Simulation summary

Al<sub>4</sub>GaAs<sub>3</sub>Sb<sub>2</sub> (R3m, no. 160) / rVV10 / mean electron mass: 0.08 electron masses
InAl<sub>3</sub>Te<sub>4</sub> (Pm-3m, no. 221) / PET-OMAD-S (machine-learned potential) / energy of formation: -0.23 eV per atom
VTa<sub>4</sub>N<sub>5</sub> (P-6m2, no. 187) / PBEsol+DMFT / largest lasting moment of a d shell in the paramagnet: 0.043 μB / largest instantaneous moment of a d shell: 1.685 μB / mass enhancement of the quasiparticles: 1.129
A15 AuV<sub>3</sub> (Pm-3n, no. 223), under biaxial strain of +1.6% in the (110) plane / PET-MAD-S 1.6 (machine-learned potential) / energy relative to the unstrained cell: 5.133 meV/atom / mean in-plane stress, positive in tension: 3.606 GPa
RuCoNiAl3 (P3m1) / SCAN / energy of formation: -0.79 eV per atom
Ca4Nb2O9 (P63/m) / DSH / theoretical smallest direct gap: 7.346 eV
Zn<sub>2</sub>Ti (P-3m1, no. 164), constrained to the ScZn<sub>2</sub> lattice / optB86b-vdW / density of states within about 0.2 eV of the Fermi level: 0.725 states/eV per atom
ZnAuY<sub>4</sub> (P4/mmm, no. 123) / LDA / energy of formation: -0.39 eV per atom
Ir<sub>3</sub>Ru<sub>2</sub>NiSc<sub>6</sub> (C2/m, no. 12), uniaxially strained by +3% along [010] / HSE06 / density of states within about 0.4 eV of the Fermi level: 0.282 states/eV per atom / energy relative to the unstrained cell: 10.51 meV/atom / uniaxial stress, positive in tension: 6.788 GPa
Ta<sub>2</sub>GeC (P6<sub>3</sub>/mmc, no. 194) / vdW-DF2 / density of states within about 0.2 eV of the Fermi level: 0.332 states/eV per atom
L12 Rh<sub>3</sub>Ti / AM05 / energy of formation: -0.63 eV per atom
MgGeSe2 (P-3m1) / HSE06 / mean electron mass: 0.17 electron masses
GaIn<sub>3</sub>N<sub>3</sub>Sb (Pmm2, no. 25) / PBEsol / density of states within about 0.2 eV of the Fermi level: 0.143 states/eV per atom / shear modulus (Hill average): 35.77 GPa / Young's modulus (Hill average): 95.18 GPa / Poisson's ratio (Hill average): 0.330 / longitudinal speed of sound in a polycrystal: 4.546 km/s / transverse speed of sound in a polycrystal: 2.288 km/s
SnGe4C (P3m1) / r2SCAN / volume: 21.1 Å³ per atom
Sr<sub>4</sub>AsSbBr<sub>2</sub> (P2/m, no. 10) / r2SCAN / volume: 35.2 Å³ per atom
TiSrN<sub>2</sub> (P4/nmm, no. 129) / PBEsol+SOC (remark: doubtful: it includes the strain energy of another functional's geometry) / energy of formation: -1.52 eV per atom
HfNbTa2C4 (P2/m) / r2SCAN / mean distance from the Ta site to its 6 nearest neighbours: 2.233 Å
Pt<sub>3</sub>Ru<sub>5</sub> (P-6m2, no. 187) / PET-OMAD-S (machine-learned potential) / elastic constant C44: 45.21 GPa / Poisson's ratio (Hill average): 0.358 / longitudinal speed of sound in a polycrystal: 5.107 km/s / transverse speed of sound in a polycrystal: 2.404 km/s / elastic Debye temperature: 334.6 K
SnNi<sub>6</sub>Ta (P4/mmm, no. 123) / HSE06 (remark: without LO-TO splitting) / top optical phonon: 260 cm⁻¹
rhombohedral Sb (R-3m), -1.5% biaxial strain in the (10-10) plane / r2SCAN / lattice constant c: 11.45 Å / density: 6.513 g/cm³ / mean distance to the nearest neighbour: 2.905 Å / shortest distance from Sb to its first shell of neighbours: 2.905 Å / longest distance from Sb to its first shell of neighbours: 3.420 Å / strain normal to the (10-10) plane: 1.298 % [experiment: unstrained Sb (R-3m): density 6.691 g/cm³ (at STP); unstrained Sb (trigonal, R-3m): a = 4.307, c = 11.273 Å]
Cd<sub>2</sub>Pb<sub>2</sub>S<sub>3</sub>Te (Cm, no. 8), uniaxially strained by +0.8% along [010] / LDA (remark: doubtful: it relaxed to a cell whose proportions differ from the given one's by over 8%) / volume: 23.9 Å³ per atom
AgSrSCl (P4/nmm, no. 129), uniaxially strained by +2.4% along [001] / PBE0 / theoretical smallest direct gap: 2.868 eV
TiN (Pm-3m, no. 221) / optPBE-vdW / volume: 11.8 Å³ per atom [experiment: TiN (Fm-3m): volume 9.51 Å³/atom (diffraction)]
chalcopyrite InCuSe<sub>2</sub> / r2SCAN+D3(BJ)-ATM / volume: 24.3 Å³ per atom [experiment: volume 24.26 Å³/atom (diffraction)]